First-principles data

Calculations on Au$_2$La$_4$O [I4/mmm] with HSE06 (remark: without LO-TO splitting) yield a highest-frequency Γ mode without LO–TO splitting of 322 cm⁻¹.
With HSE06, we obtain for NbBiO$_4$ [C2] a density of 6.534 g cm⁻³, a mean NN distance of 1.928 Å, a length of lattice vector a of 6.034 Å, a lattice parameter c of 5.854 Å, a conventional unit cell angle β of 111.7 deg and an average distance from the Nb site to its 4 nearest neighbors of 1.894 Å. In experiments on NbBiO4 (phase not stated), the density is 7.297 g/cm³ (from XRD lattice parameters).
With OFR2, we obtain for IrRu$_2$W [Ama2] a density of states within about 0.2 eV of the Fermi energy of 0.636 states/eV per atom.
Calculations on Ti$_2$TaScP$_2$ [I4mm] with r²SCAN yield a density of states within about 0.2 eV of the Fermi energy of 0.416 states/eV per atom, a ħω_p (directional average) of 3.085 eV, an unscreened plasma energy in the basal plane of 3.691 eV, a Drude ħω_p (c-axis component) of 1.137 eV, a product of resistivity and electron mean free path, averaged over directions of 20.96 10⁻¹⁶ Ω m² and a bulk resistivity × MFP, basal plane of 14.89 10⁻¹⁶ Ω m².
With HSE06, we obtain for W$_2$BaS$_6$ [C2/m] a formation energy of -0.90 eV/atom.
With PET-OMAD-S (machine-learned potential), we obtain for InZnAgS$_3$ [Cm] a formation energy of -0.55 eV/atom.
Calculations on L12 PtNi3 [Pm-3m] (+2% biaxial strain in the (110) plane) with SCAN yield a density of states within about 0.2 eV of the Fermi energy of 1.186 states/eV per atom, a Fermi velocity averaged over the Fermi surface of 2.808 10⁵ m/s, an electron spin polarization in an energy window around E$_F$ of -73.84 % and a maximum spin magnetic moment on a single atom of 0.924 Bohr magnetons.
Calculations on InGa2P2As [Cm] with HSE06 (remark: doubtful: it includes the strain energy of another functional's geometry) yield a formation energy of -0.43 eV/atom.
With HSE06, we obtain for LaBa$_3$ [P-6m2] a calculated bandgap energy of 0.00 eV.
With TM, we obtain for zinc-blende AlAs [F-43m] a calculated smallest direct gap of 2.426 eV. Experiment gives it a smallest direct gap of 3.03 eV (zincblende, 300 K, excitonic gap, high impurity content, photoluminescence).
With PBEsol, we obtain for CuAgGeS2Te [P1] a volume per atom of 22.2 Å³ per atom.
Calculations on CrTi$_5$Se$_6$ [P-31m] with r²SCAN (remark: doubtful: it relaxed to a cell whose proportions differ from the given one's by over 8%) yield a magnetic moment per atom of 0.07 μB per atom.
With HSE06, we obtain for NbMgSb [P4/nmm] a lowest zone-centre optic mode frequency (negative when imaginary) of 83.57 cm⁻¹.
With PBEsol, we obtain for ramsdellite TiO2 [Pnma] a static k value of 63.7. In the lab, TiO2 (rutile, P42/mnm) shows a static permittivity of 85 (ceramic, 99.5% TiO2).
With SevenNet-l3i5 (machine-learned potential), we obtain for ordered Cd$_{0.4}$Hg$_{0.6}$Te [R3m] ((0001) biaxial strain, ε = -1%) (remark: without LO-TO splitting) a highest-frequency Γ mode without LO–TO splitting of 139 cm⁻¹.
With PET-MAD-S 1.6 (machine-learned potential), we obtain for HgZn5S6 [C222] a Hill shear modulus of 28.52 GPa, a Young's modulus E in the Hill approximation of 75.48 GPa, a Poisson's ratio ν$_H$ in the Hill approximation of 0.323, a v$_L$ (polycrystal) of 4.749 km s⁻¹, an isotropic aggregate V$_S$ of 2.426 km s⁻¹ and an elastic Debye temperature θ$_D$ of 295.4 K.
With PET-OMat-S (machine-learned potential), we obtain for AlIn$_2$BSb$_4$ [Amm2] a Hill shear modulus of 23.68 GPa, a Young's modulus E in the Hill approximation of 61.19 GPa, a Poisson's ratio ν$_H$ in the Hill approximation of 0.292, a Vickers hardness (empirical model) of 3.575 GPa, a v$_L$ (polycrystal) of 3.922 km s⁻¹ and an isotropic aggregate V$_S$ of 2.126 km s⁻¹.
With r²SCAN, we obtain for Ga$_4$CN$_2$O [I-42m] (in the Al$_4$CN$_2$O lattice) a mean NN distance of 1.900 Å and an average distance from the Ga site to its 4 nearest neighbors of 1.915 Å.
With SOGGA, we obtain for TiSrO$_3$ [R-3] a static k value of 16.8. In experiments on TiSrO3 (Pm-3m), the static permittivity is 310 (293 K).
With PBEsol, we obtain for rock-salt GaTe a volume per atom of 24.3 Å³ per atom. Experimentally, GaTe (C2/m) has a volume of 29.94 Å³/atom (diffraction).
Calculations on FeAu [P4/nmm] with LDA yield a magnetic moment per atom of 1.29 μB per atom.
Calculations on GaFeMg [I4mm] with optB88-vdW (remark: not the ground state; doubtful: it includes the strain energy of another functional's geometry) yield a formation energy of 0.09 eV/atom.
With PBEsol, we obtain for MoW2 [Cmme] a calculated bandgap energy of 0.00 eV.
Calculations on IrGe$_2$ [Fm-3m] (in the IrSn$_2$ lattice) with r²SCAN yield a density of states within about 0.2 eV of the Fermi energy of 0.474 states/eV per atom, a Fermi velocity averaged over the Fermi surface of 6.692 10⁵ m/s, a ħω_p (directional average) of 5.396 eV and a product of resistivity and electron mean free path, averaged over directions of 12.98 10⁻¹⁶ Ω m².